## SrYAgS3 [C2/m]
r²SCAN+rVV10 results
modulus of rigidity (G): 33 GPa
Young modulus: 84 GPa

## CdInAsS [P3m1]
r²SCAN+rVV10 results
modulus of rigidity (G): 22 GPa
Young modulus: 59 GPa

## O₁₃Sr₂Ti₆ [C2/m]
r²SCAN+U results
theoretical VBM–CBM gap: 0.8 eV

## Ca₂MnO₆Ti [P2₁/c]
r2SCAN results
mean atomic volume: 11 Å³ per atom

## Mn₃O₈Ta₂ [I4₁/a], (100) surface
r²SCAN+U results
ionization potential (IP): 5.1 eV

## BCaO₄Y [Pnma]
r2SCAN results
E_f: -3.4 eV/atom

## O₅Sc₄ [I4/m]
r2SCAN results
modulus of rigidity (G): 104 GPa
Young modulus: 259 GPa

## Ir₃Si [I4/mcm]
r2SCAN results
E_f: -0.4 eV/atom
measured: formation enthalpy -36.7 kcal/mol (298 K)

## O₅SiSr₃ [P6₃mc]
r2SCAN results
density: 4.31 g/cm³
energy relative to competing phases: 44 meV per atom
cohesive energy E_c: 5.88 eV/atom

## alpha-quartz GeO₂
HSE06 results
ε_s: 6
measured: GeO2 (P42/mnm): static permittivity 14.5 (single crystal, in the basal plane, infrared reflectance)

## AlCoFe₄ [P4/mmm], (103) surface
r2SCAN results
surface energy γ: 2.3 J m⁻²

## OTi [P6̄2m]
r2SCAN results
mean atomic volume: 10 Å³ per atom
measured: OTi (Fm-3m): volume 9.89 Å³/atom (diffraction)

## chalcopyrite BeGeN₂
G0W0 with spin-orbit coupling results
theoretical VBM–CBM gap: 5.0 eV
measured: BeGeN2 (Pmc21): band gap 4.9 eV (powder, diffuse reflectance)

## gahnite (Al₂O₄Zn)
r²SCAN with independent particles and HSE06's gap results
constringence: 69.2
polarization-dependent absorption edge shift: 0.00 eV
IPA optical dielectric constant: 3.02
theoretical maximum solar cell efficiency for a film 500 nm thick: 0.0 %
absorption coefficient at 589 nm: 0.00 per μm

## Ba6ZrO8 [Fm-3m]
HSE06 results
HSE06 maximum zone-center phonon frequency without the non-analytical term correction: 554 1/cm
HSE06 I_IR of the most intense line: 4234 km/mol per formula unit
HSE06 total integrated infrared absorption intensity per unit volume: 37.09 km/mol per Å³
HSE06 IR intensity ratio I_max/ΣI: 37 %

## Mg₅S₄Se [I4/m], temperature: 300
Boltzmann equation in r²SCAN+rVV10 results
orientation-averaged phonon thermal conductivity at room temperature from r²SCAN Boltzmann transport calculations: 7.15 W/m-K
minimum over directions of the lattice thermal conductivity κ_l at room temperature from r2SCAN Boltzmann transport: 6.81 W/m-K
max-to-min anisotropy ratio of the phonon thermal conductivity at room temperature from r²SCAN BTE calculations: 1.15
mean phonon Γ/ω at room temperature (r2SCAN BTE): 1.67 %
wave-like tunneling fraction of the lattice thermal conductivity at room temperature from the Boltzmann transport equation with r2SCAN: 6.31 %

## rhombohedral Bi2Te3 [R-3m]
r²SCAN+D4 results
E_f: -0.3 eV/atom
measured: formation enthalpy -77.4 kJ/mol (298 K)

## BI₂Th₂ [R3̄m]
rev-vdW-DF2 results
magnetic moment per atom: 0.0 μB/atom

## F₇PbTa [P2₁/m]
PBE0 results
mean atomic volume: 14 Å³ per atom

## Nb₂O₆Sc [P4₂/mnm], (110) surface
r2SCAN results
work function φ: 4.5 eV

## α-O₃Rh₂, wavelength: 320
HSE06 with independent particles results
optical absorption coefficient at 320 nm (HSE06 bands): 55.14 per μm
electronic dielectric constant ε_∞ (HSE06, IPA): 7.86

## Al₃BN₄ [Cm]
r2SCAN results
E_f: -1.3 eV/atom

## MgNiO₄Si olivine
HSE06, on the structure from r²SCAN+U results
high-frequency dielectric constant ε_∞: 3.11

## BaLaGaO4 [P212121]
r2SCAN results
BTE-calculated LTC along the a axis at room temperature using r2SCAN: 2.06 W/m-K
b-axis lattice thermal conductivity at room temperature from the Boltzmann transport equation with r2SCAN: 2.01 W/m-K
c-axis phonon thermal conductivity κ_ph at room temperature (Boltzmann transport equation, r²SCAN meta-GGA): 2.09 W/m-K
Λ at κ_cum/κ_L = 0.5 (r2SCAN phonon BTE, 300 K): 26.1 nm
κ_L (avg., isotopically pure, 300 K, r2SCAN-BTE): 2.06 W/m-K
r2SCAN BTE 4ph share of heat-carrying phonon scattering at room temperature: 7.4 %

## InNbS2 [P-6m2]
r²SCAN+rVV10, from the optical spectrum results
free-carrier plasma energy: 2.18 eV

## MgTe [F4̄3m], temperature: 300
r2SCAN results
largest eigenvalue of κ_lat (r2SCAN, phonon BTE, T = 300 K): 18.07 W/m-K
κ_L (avg., isotopically pure, 300 K, r2SCAN-BTE): 19.16 W/m-K
r2SCAN BTE 4ph share of heat-carrying phonon scattering at room temperature: 18.9 %
Λ at κ_cum/κ_L = 0.5 (r2SCAN phonon BTE, 300 K): 122.4 nm
BTE-calculated LTC along the a axis at room temperature using r2SCAN: 18.07 W/m-K
b-axis lattice thermal conductivity at room temperature from the Boltzmann transport equation with r2SCAN: 18.07 W/m-K

## Cu3SiTe4 [I-42m], (110) surface
r2SCAN results
surface energy γ: 0.5 J m⁻²

## Ge₄Pd₄Tm₃ [Immm]
r²SCAN, from the optical spectrum results
free-carrier plasma energy: 3.13 eV

## AgIn₅Te₈ [P4̄2m]
r²SCAN+rVV10 results
E_f: -0.4 eV/atom
measured: formation enthalpy -507 kJ/mol (at 298 K, by electromotive force measurements)

## La3GdO [Pm-3m]
r2SCAN results
E_f: -1.2 eV/atom

## Ba2Hf7O16 [R-3], temperature: 300
Boltzmann equation in the hybrid HSE06 results
orientationally averaged κ_ph at room temperature from the BTE with HSE06 force constants: 4.62 W/m-K
lattice contribution to the thermal conductivity at room temperature, minimized over direction (Boltzmann equation, HSE06 hybrid functional): 3.99 W/m-K
max/min LTC anisotropy at room temperature (DFT-HSE06 + BTE): 1.48
average phonon broadening relative to mode frequency at room temperature from the BTE with the HSE06 hybrid functional: 2.74 %
ratio of coherences' conductivity κ_C to total lattice thermal conductivity at room temperature (Boltzmann equation, HSE06): 14.29 %

## CuHf₃Si₃ [C2/m]
Meep, on r²SCAN results
extinction ratio of the wire grid at 365 nm: 34.5 dB
transmission of the wire grid at 365 nm: 64 %